{"compound": "CdZn2O3", "space_group": "P63mc", "system": "+2.4% uniaxial strain along [0001], other dimensions held", "method": "r²SCAN", "lowest zone-center optical phonon frequency (negative if imaginary) [cm-1]": 31.92}
{"compound": "trigonal Ga2CS", "space_group": "P3m1", "system": "under biaxial strain of +3% in the (0001) plane, other dimensions fixed", "method": "LDA", "E_strain [meV/atom]": 24.26, "direction-averaged in-plane stress σ_ip (positive for tension) [GPa]": 7.785}
{"compound": "rhombohedral Ga3Al2N4As", "space_group": "R3m", "method": "PBE", "density ρ [g/cm^3]": 4.829, "average nearest-neighbor distance [Å]": 1.993, "length of lattice vector a [Å]": 3.134, "c lattice constant [Å]": 47.80, "⟨d_NN⟩ (N site, 4-fold coordination) [Å]": 1.935}
{"compound": "rhombohedral GeSi9", "space_group": "R3m", "system": "uniaxial [1-100] strain of -1%", "method": "PBE", "harmonic average of the effective mass of holes over crystal directions [m_e]": 0.206, "E_strain [meV/atom]": 1.046, "σ (uniaxial, tension positive) [GPa]": -1.577}
{"compound": "tetragonal HfZr2GeO8", "space_group": "P-4m2", "system": "at 10 GPa", "method": "PBE", "electron effective mass [m_e]": 0.36}
{"compound": "tetragonal MoOS", "space_group": "P4/nmm", "system": "constrained to the ZrOS lattice", "method": "PBE", "electronic density of states near the Fermi level (within about 0.2 eV) [states/eV per atom]": 1.268}
{"compound": "monoclinic ZrGeSiO6", "space_group": "P2", "system": "at 5 GPa", "method": "WC", "calculated electronic band gap [eV]": 4.8}
{"compound": "pseudobrookite magnesium dititanate", "method": "r²SCAN", "cell volume per atom [Å^3/atom]": 11, "experimental value": "volume = 11.37 Å³/atom (diffraction)"}
{"compound": "Zn7S4Se3", "space_group": "R3m", "method": "optB88-vdW", "cell volume per atom [Å^3/atom]": 22}
{"compound": "InS (indium(II) sulfide)", "system": "freestanding sheet, in-plane strain: +1%, biaxial", "method": "PW91", "harmonic average of the effective mass of holes over crystal directions [m_e]": 0.554, "E_strain [meV/atom]": 1.196, "avg. in-plane σ_2D (tension > 0) [N/m]": 0.334}
{"compound": "tetragonal ZrSiO4 (zirconium(IV) silicate)", "space_group": "P4/mmm", "method": "PBE", "remark": "doubtful", "electronic density of states near the Fermi level (within about 0.2 eV) [states/eV per atom]": 0.028}
{"compound": "trigonal TiO2 (titanium(IV) oxide)", "space_group": "P3221", "system": "(0001)-plane biaxial strain: +1.6%", "method": "GFN1-xTB (tight binding)", "calculated electronic band gap [eV]": 3.1, "experimental value": "unstrained TiO2 (phase not stated): band gap = 3.03 eV (300 K)"}
{"compound": "alpha-ThSi2-type strontium disilicide", "method": "PET-OMat-S (machine-learned potential)", "cell volume per atom [Å^3/atom]": 23, "experimental value": "volume = 22.63 Å³/atom (diffraction)"}
{"compound": "CuGaSeTe", "space_group": "P4/mmm", "method": "r²SCAN", "cell volume per atom [Å^3/atom]": 20}
{"compound": "HfO2", "space_group": "P42/nmc", "system": "at 2 GPa", "method": "r²SCAN", "calculated electronic band gap [eV]": 5.2, "experimental value": "HfO2 (monoclinic, P21/c) at ambient pressure: band gap = 5.8 eV"}
{"compound": "TiMoCSn", "space_group": "Pmm2", "system": "at 6 GPa", "method": "SevenNet-l3i5 (machine-learned potential)", "cell volume per atom [Å^3/atom]": 17}
{"compound": "rhombohedral MgGePBi", "space_group": "R3m", "method": "revPBE", "cell volume per atom [Å^3/atom]": 28}
{"compound": "orthorhombic PdRuSi2 (palladium ruthenium silicide)", "space_group": "Pmc21", "method": "PW91", "calculated electronic band gap [eV]": 0.0}
{"compound": "γ-trisilicon tetranitride", "system": "(001)-plane biaxial strain: -2.4%", "method": "GFN1-xTB (tight binding)", "cell volume per atom [Å^3/atom]": 9, "experimental value": "unstrained Si3N4 (P63/m): volume = 10.39 Å³/atom (200 K, diffraction)"}
{"compound": "In2SeS", "space_group": "Pm", "method": "MACE-MPA-0+D3(BJ) (machine-learned potential)", "cell volume per atom [Å^3/atom]": 29}
{"compound": "Ca2MgPbGe2", "space_group": "P-4m2", "system": "+2.4% biaxial strain in the (110) plane, other dimensions held", "method": "PBE", "remark": "doubtful", "electronic density of states near the Fermi level (within about 0.2 eV) [states/eV per atom]": 0.182}
{"compound": "L10 PtFe", "space_group": "P4/mmm", "system": "at 6 GPa", "method": "MEAM (force field)", "cell volume per atom [Å^3/atom]": 13, "experimental value": "PtFe (P4/mmm) at ambient pressure: volume = 13.80 Å³/atom (diffraction)"}
{"compound": "V2WMoSi8", "space_group": "Cmm2", "method": "r²SCAN", "electronic density of states near the Fermi level (within about 0.4 eV) [states/eV per atom]": 0.304}
{"compound": "SnSi2O6", "space_group": "C2", "system": "-2.4% biaxial strain in the (100) plane", "method": "HSE06@PBE", "calculated direct band gap [eV]": 5.474}